Calculated properties

crystal  space group  system  functional  remark  result  experimental value
cubic SnAgLi2 (110) surface  Fm-3m, no. 225  8.9 Å slab  rSCAN  doubtful  density of states within about 0.2 eV of the Fermi level 0.325 states/eV per atom  -
rhombohedral ZnMgO2  R-3m, no. 166  neutral Mg-on-Zn antisite defect (MgZn), 28-atom host supercell  LDA  -  mean outward shift of the defect site's first shell of neighbours -0.022 Å; largest shift of a host atom 0.023 Å  -
rock-salt TiC  Fm-3m  -  PBEsol  -  volume 10 Å³/atom  volume 10.13 Å³/atom (diffraction)
monoclinic In2Ni3Sb2 (001) surface  C2/m, no. 12  15.4 Å slab  r2SCAN  -  work function 4.5 eV  -
hexagonal BiHg2K2Sb  P-6m2, no. 187  neutral Bi vacancy (VBi), 24-atom supercell, referenced to the pure elements  MACE-MPA-0 (machine-learned potential)  -  defect formation energy 0.5 eV  -
BN  -  2D form  PBEsol  -  lattice constant a 2.504 Å; mean distance to the nearest neighbour 1.445 Å; height between the outermost atoms 0.000 Å; mean distance from B to its 3 nearest neighbours 1.445 Å  -
rhombohedral AlMg4Sb  R-3m, no. 166  neutral Sb vacancy (VSb), 24-atom host supercell  PBEsol  doubtful  density of states within about 0.4 eV of the Fermi level 0.332 states/eV per atom  -
tetragonal YBiO2Te (100) surface  I4mm, no. 107  7.8 Å slab  rev-vdW-DF2  doubtful: it includes the strain energy of another functional's geometry  surface energy 0.9 J/m2  -